{"compound": "gallium antimonide (GaSb)", "method": "PBE+D3(BJ)", "cell volume per atom [Å^3/atom]": 28.8}
{"compound": "orthorhombic indium gallium aluminum arsenide (In2GaAlAs4)", "space_group": "Pmm2", "method": "DFT-PBEsol", "cell volume per atom [Å^3/atom]": 25.4}
{"compound": "hexagonal tantalum niobium nitride (TaNb6N7)", "space_group": "P-6m2", "method": "DFT-PBE", "cell volume per atom [Å^3/atom]": 10.9}
{"compound": "rhombohedral magnesium titanium oxide (MgTi4O8)", "space_group": "R-3m", "system": "+1% equibiaxial strain in (0001)", "method": "DFT (LDA)", "cell volume per atom [Å^3/atom]": 10.9}
{"compound": "Ta3Nb3CN5", "space_group": "P4mm", "method": "PET-OMat-S (machine-learned potential)", "cell volume per atom [Å^3/atom]": 11.0}
{"compound": "NaCl-type ScSb", "method": "r²SCAN+SOC", "cell volume per atom [Å^3/atom]": 25.4, "lab value": "volume = 25.14 Å³/atom (diffraction)"}
{"compound": "monoclinic ordered Si0.5Ge0.5", "space_group": "Cm", "system": "+1.6% equibiaxial strain in (010)", "method": "DFT-r2SCAN", "cell volume per atom [Å^3/atom]": 22.0}
{"compound": "orthorhombic intermetallic CoPtNi", "space_group": "Imm2", "system": "-2% equibiaxial strain in (001)", "method": "EAM (force field)", "cell volume per atom [Å^3/atom]": 11.8}
{"compound": "tetragonal cadmium tin oxide (CdSnO2)", "space_group": "P4mm", "method": "rVV10", "cell volume per atom [Å^3/atom]": 18.0}
{"compound": "tetragonal Ca3PTaO7", "space_group": "I4mm", "method": "PBE+D3(BJ)", "cell volume per atom [Å^3/atom]": 13.3}
{"compound": "TaW3S8", "space_group": "P-6m2", "method": "GFN1-xTB (tight binding)", "cell volume per atom [Å^3/atom]": 17.0}
{"compound": "In2AlN3", "space_group": "P3m1", "system": "+2% biaxial strain in the (10-10) plane", "method": "DFT-PBEsol", "cell volume per atom [Å^3/atom]": 14.1}
{"compound": "K2TaNbO6", "space_group": "P4mm", "system": "+2% biaxial strain in the (001) plane", "method": "SevenNet-l3i5 (machine-learned potential)", "cell volume per atom [Å^3/atom]": 13.6}
{"compound": "Ge5C7", "space_group": "P3m1", "method": "GFN1-xTB (tight binding)", "cell volume per atom [Å^3/atom]": 11.6}
{"compound": "Mg2Zn3O5", "space_group": "Cm", "system": "-1.2% biaxial strain in the (001) plane", "method": "MACE-MPA-0 (machine-learned potential)", "cell volume per atom [Å^3/atom]": 12.2}
{"compound": "LaNi12Zn", "space_group": "Fm-3c", "method": "DFT-PBE", "cell volume per atom [Å^3/atom]": 12.8}